{"compound": "MgF2", "space_group": "Pa-3", "method": "PET-OMAD-S (machine-learned potential)", "elastic Debye temperature [K]": 628.8, "measured": "MgF2 (P42/mnm): Debye temperature 626 K (single crystal, 173 K, from elastic constants)"}